DFT results

compound & symmetry & theory & average volume per atom [Å^3/atom] & measured \\
\hline
antimony selenoiodide & P3m1, #156 & r2SCAN meta-GGA & 34.6 & SbSeI (Pnma): volume = 31.15 Å³/atom (diffraction) \\
La3O4Cl & P4/mmm, #123 & r2SCAN meta-GGA & 19.5 & - \\
BaCaIrH7 & P3m1 & DFT (PBE) & 12.7 & - \\
calcium magnesium zirconium boride CaMg6ZrB4 & P3m1, #156 & r2SCAN meta-GGA & 16.9 & - \\
Li2CaBi2 intermetallic & I4/mmm, #139 & r2SCAN+rVV10 & 25.7 & - \\
hafnium chromium boride HfCrB4 & Cmmm, #65 & r2SCAN meta-GGA & 8.9 & - \\
Rb4CdSbCl3 & Pmn21, #31 & HSE06 hybrid DFT & 38.3 & - \\
potassium yttrium beryllium selenide KYBeSe3 & Cmcm, #63 & r2SCAN+rVV10 & 25.7 & - \\
nickel difluoride & R-3m, #166 & r2SCAN+U & 11.7 & NiF2 (P42/mnm): volume = 11.12 Å³/atom (diffraction) \\
TlNbCl6 & R-3 & r2SCAN+rVV10 & 25.9 & - \\
AgBiSe2 & Fdd2 & r2SCAN+D4 & 25.0 & AgBiSe2 (R-3m): volume = 24.77 Å³/atom (diffraction) \\
La2SiBr2 & P21/m & r2SCAN+rVV10 & 28.7 & - \\
Th2Bi & I4/mcm & r2SCAN meta-GGA & 32.4 & - \\
La3P2I & P-3m1, #164 & r2SCAN+rVV10 & 30.0 & - \\
Sr(N3)Cl & P21/m & r2SCAN+rVV10 & 16.6 & - \\
cesium tetrabromozincate & Pnma, #62 & r2SCAN+rVV10 & 36.9 & volume = 38.24 Å³/atom (diffraction) \\
NaCl-type silver(I) iodide & - & r2SCAN+rVV10 & 28.0 & AgI (P6mm): volume = 34.45 Å³/atom (diffraction) \\
K2TlSbO3 & R3, #146 & r2SCAN+rVV10 & 21.5 & - \\
barium copper arsenide BaCu8As4 & I4/m, #87 & r2SCAN+rVV10 & 16.2 & volume = 16.69 Å³/atom (diffraction) \\
Ba2Pb intermetallic & P63/mmc, #194 & r2SCAN meta-GGA & 43.0 & - \\
MgCuGa intermetallic & Pnma, #62 & r2SCAN+rVV10 & 15.7 & - \\
cesium potassium tantalum sulfide CsKTa2S6 & P1, #1 & r2SCAN meta-GGA & 29.4 & - \\
LuSBr & Pmmn, #59 & r2SCAN meta-GGA & 29.3 & - \\
sodium trithiophosphate & Cmc21, #36 & r2SCAN meta-GGA & 20.2 & volume = 20.36 Å³/atom (diffraction) \\
BeBrCl & C2/m, #12 & r2SCAN+rVV10 & 24.1 & - \\
YOSe & P4/nmm, #129 & r2SCAN meta-GGA & 18.6 & - \\
lead cyanamide & Pnma, #62 & r2SCAN meta-GGA & 16.1 & PbCN2 (Pna21): volume = 15.75 Å³/atom (diffraction) \\
tantalum platinum germanide TaPtGe & Pnma, #62 & r2SCAN meta-GGA & 16.0 & - \\
Ti4Tc & Pmmn & r2SCAN meta-GGA & 16.4 & - \\
NiAs-type rhodium monotelluride & - & r2SCAN+rVV10 & 19.8 & volume = 19.51 Å³/atom (diffraction) \\
calcium magnesium antimonide CaMg5Sb4 & P-3m1, #164 & r2SCAN+rVV10 & 27.0 & - \\
titanium technetium carbide TiTcC2 & P63/mmc, #194 & r2SCAN meta-GGA & 9.9 & - \\